Task: estimate the rVV10 result for trigonal Ba2Bi2Te5 (P-3m1).
Answer: calculated band gap 0.00 eV

Task: estimate the DFT-PBEsol result for orthorhombic W3MoO12 (Pmm2) ((100) biaxial strain, ε = +1.5%).
Answer: average volume per atom 14.2 A^3/atom

Q: What does DFT (r2SCAN) give for monoclinic ZrTiN2 (P2/m) (uniaxial [001] strain of +1.2%)?
A: The DOS near EF (about ±0.4 eV) is 0.381 states/eV per atom, the ΔE vs. the undeformed cell is 1.819 meV atom⁻¹ and the uniaxial stress (tension positive) is 4.539 GPa.

Q: What does SCAN give for B20 RhGe (P213)?
A: The average volume per atom is 14.7 A^3/atom.
Experiment gives RhGe (Pnma) a volume of 15.01 Å³/atom (diffraction).

Q: What does MACE-MPA-0 (machine-learned potential) give for tetragonal CuAl3 (P4/mmm)?
A: The average volume per atom is 15.1 A^3/atom.

Q: What does MACE-MPA-0 (machine-learned potential) give for cubic rubidium auride (RbAu) (Pm-3m) ((001) biaxial strain, ε = -3%)?
A: The average volume per atom is 35.1 A^3/atom.
In the lab, unstrained RbAu (Pm-3m) shows a volume of 34.64 Å³/atom (diffraction).

Q: What does DFT-PBEsol give for tetragonal Ba2ZrSnO6 (P4/mmm) ((110) biaxial strain, ε = -1.2%) (remark: without LO-TO splitting)?
A: The highest optical phonon frequency at Γ is 769 cm-1.

Task: estimate the DFT-PBEsol result for a 2D slab of BiSbTe3 (biaxial in-plane strain ε = +3%).
Answer: IP 5.33 eV

Task: estimate the PBE+D3(BJ) result for α-tin monoxide ((001) biaxial strain, ε = +1.2%).
Answer: ε⊥ (normal to the (001) plane) -0.809 %

Q: What does optB86b-vdW give for hexagonal WNb2ReS8 (P-6m2)?
A: The DOS near EF (about ±0.4 eV) is 0.525 states/eV per atom.

Q: What does DFT-PBE give for monoclinic HfSi2N4 (Cc) (uniaxial [100] strain of -1.2%)?
A: The ΔE vs. the undeformed cell is 1.285 meV atom⁻¹ and the uniaxial stress (tension positive) is -3.187 GPa.

Task: estimate the DFT (LDA) result for a 2D slab of In3GaSe4 (remark: doubtful).
Answer: electron affinity (EA) 4.50 eV